DFT results

Cd2HgZnSe4 [Cm], +1.6% biaxial strain in the (001) plane by Stillinger-Weber (force field) (remark: without LO-TO splitting) → top optical phonon 297 cm-1
Pb4PtS4Se [R-3m] by rev-vdW-DF2 (remark: without LO-TO splitting) → top optical phonon 247 cm-1
calcium hexafluorotitanate (CaTiF6) [Fm-3m] by r²SCAN+D3(BJ)-ATM (remark: without LO-TO splitting) → top optical phonon 659 cm-1
AuGeAs2 [C2/m], +1% biaxial strain in the (100) plane by r²SCAN (remark: without LO-TO splitting) → top optical phonon 252 cm-1
NiCu [Pm-3m] by HSE (remark: without LO-TO splitting) → top optical phonon 263 cm-1
Ta3NbRh4In2 [Amm2], +0.8% biaxial strain in the (010) plane by GGA-PBEsol (remark: without LO-TO splitting) → top optical phonon 239 cm-1
CuAu-ordered InGaSb2 [P-4m2] by GGA-PBEsol (remark: without LO-TO splitting) → top optical phonon 202 cm-1
In4Al3P4Sb3 [R3m] by r²SCAN (remark: without LO-TO splitting) → top optical phonon 437 cm-1
SiGe [P3m1], at 1.5 GPa by GFN1-xTB (tight binding) (remark: without LO-TO splitting) → top optical phonon 345 cm-1; vs measured: Si0.5Ge0.5 (diamond-type random alloy, Fd-3m): highest zone-centre phonon 490 cm⁻¹ (film, 300 K, Raman scattering)
chalcopyrite magnesium silicon nitride [I-42d], at 5 GPa by r²SCAN (remark: without LO-TO splitting) → top optical phonon 909 cm-1; vs measured: MgSiN2 (wurtzite-derived orthorhombic, Pna21) at ambient pressure: highest zone-centre phonon 1026 cm⁻¹ (powder, Raman)
NiCuTe [F-43m] by GGA-PBEsol (remark: without LO-TO splitting) → top optical phonon 226 cm-1
MgYScPt2 [I-4m2], +1% biaxial strain in the (001) plane by GGA-PBEsol (remark: without LO-TO splitting) → top optical phonon 339 cm-1
HfFeGa5 [P4/mmm], -3.6% uniaxial strain along [100], other dimensions held by PET-OMAD-S (machine-learned potential) (remark: without LO-TO splitting) → top optical phonon 336 cm-1
SiC2O4 [C2/c] by r²SCAN+rVV10 (remark: without LO-TO splitting) → top optical phonon 1731 cm-1
Na2CdI4 [Cmmm] by r²SCAN (remark: without LO-TO splitting) → top optical phonon 167 cm-1
PbTaF6 [R-3] by HSE (remark: without LO-TO splitting) → top optical phonon 634 cm-1